CsTiF4 [No. 123] by DFT (r2SCAN) -> average volume per atom 17.6 Å³ per atom [experimental value: CsTiF4 (P4/nmm): volume = 16.91 Å³/atom (diffraction)]
Ag2Te (disilver telluride) [No. 19] by DFT (PBE) -> average volume per atom 23.7 Å³ per atom [experimental value: Ag2Te (P21/c): volume = 22.56 Å³/atom (297 K, diffraction)]
SiP2 (silicon diphosphide) [No. 111] by r²SCAN+rVV10 -> average volume per atom 18.2 Å³ per atom [experimental value: SiP2 (Pa-3): volume = 15.28 Å³/atom (diffraction)]
GdTl4SbTe2 [No. 140] by DFT (r2SCAN) -> average volume per atom 31.9 Å³ per atom
Ag2Fe2TeSe3 [No. 5] by hybrid DFT (HSE06) -> average volume per atom 25.9 Å³ per atom
Ba3S2 [No. 70] by r²SCAN+rVV10 -> average volume per atom 39.3 Å³ per atom
NaAlS2 [No. 33] by hybrid DFT (HSE06) -> average volume per atom 23.1 Å³ per atom
KLuHf2O6 [No. 12] by r²SCAN+rVV10 -> average volume per atom 16.0 Å³ per atom
Na2P3 [Fmmm] by r²SCAN+rVV10 -> average volume per atom 21.5 Å³ per atom
BiCuSe2 [No. 166] by DFT (r2SCAN) -> average volume per atom 22.4 Å³ per atom
CuNi2Cl7 [No. 147] by DFT (r2SCAN) -> average volume per atom 23.0 Å³ per atom
Sr3Cr2O5 [No. 71] by r²SCAN+U -> average volume per atom 14.4 Å³ per atom